Computed values

| compound | space group | case | functional | remark | result | measured |
|---|---|---|---|---|---|---|
| Ba₂IrO₆Sr | Fm3̄m | - | DFT-PBEsol | not the ground state | unit-cell edge length a 8.548 angstrom; mass density 6.917 g cm⁻³; average distance from each atom to its closest neighbor 2.190 angstrom | - |
| Dy₂O₂Te | I4/mmm | (001)-plane biaxial strain: -0.75% | DFT-PBE | - | unit-cell edge length a 3.922 angstrom; unit cell dimension c 12.76 angstrom; mass density 8.202 g cm⁻³; average distance from each atom to its closest neighbor 2.494 angstrom; shortest O–X distance (X in the first shell) 2.250 angstrom; longest O–neighbour distance in the first coordination sphere 2.250 angstrom | unstrained Dy2O2Te (I4/mmm): a = 3.923, c = 12.403 Å (diffraction) |
| InB3N4 | Imm2 | at 3 GPa | r2SCAN+rVV10 | - | unit-cell edge length a 2.674 angstrom; cell length b 12.35 angstrom; unit cell dimension c 5.087 angstrom; mass density 4.020 g cm⁻³; average distance from each atom to its closest neighbor 1.519 angstrom | - |
| C₇NbTa₆ | Immm | (010)-plane biaxial strain: +1% | DFT-r2SCAN | - | unit-cell edge length a 3.185 angstrom; cell length b 4.456 angstrom; unit cell dimension c 22.32 angstrom; mass density 13.24 g cm⁻³; average distance from each atom to its closest neighbor 2.228 angstrom; shortest Ta–X distance (X in the first shell) 2.228 angstrom | - |
| AgNaSe | P4/nmm | (001)-plane biaxial strain: -1.5% | DFT (LDA) | - | unit-cell edge length a 4.069 angstrom; unit cell dimension c 7.193 angstrom; mass density 5.852 g cm⁻³; average distance from each atom to its closest neighbor 2.790 angstrom; shortest Ag–X distance (X in the first shell) 2.727 angstrom; longest Ag–neighbour distance in the first coordination sphere 3.192 angstrom | - |
| Hf₃N₇Zr₄ | C2/m | (001)-plane biaxial strain: +1% | DFT-r2SCAN | - | unit-cell edge length a 14.19 angstrom; cell length b 3.249 angstrom; unit cell dimension c 7.865 angstrom; mass density 9.891 g cm⁻³; average distance from each atom to its closest neighbor 2.257 angstrom; shortest Hf–X distance (X in the first shell) 2.217 angstrom | - |
| Pb6SnS7 | R-3m | - | DFT-PBE | - | unit-cell edge length a 4.232 angstrom; unit cell dimension c 72.57 angstrom; mass density 7.021 g cm⁻³; average distance from each atom to its closest neighbor 2.987 angstrom; shortest Pb–X distance (X in the first shell) 2.999 angstrom; longest Pb–neighbour distance in the first coordination sphere 3.007 angstrom | - |
| BiO₂ScTe | I4mm | (110)-plane biaxial strain: -1% | DFT-PBEsol | - | unit-cell edge length a 3.806 angstrom; unit cell dimension c 12.13 angstrom; mass density 7.814 g cm⁻³; average distance from each atom to its closest neighbor 2.382 angstrom; shortest Bi–X distance (X in the first shell) 2.312 angstrom; longest Bi–neighbour distance in the first coordination sphere 2.312 angstrom | - |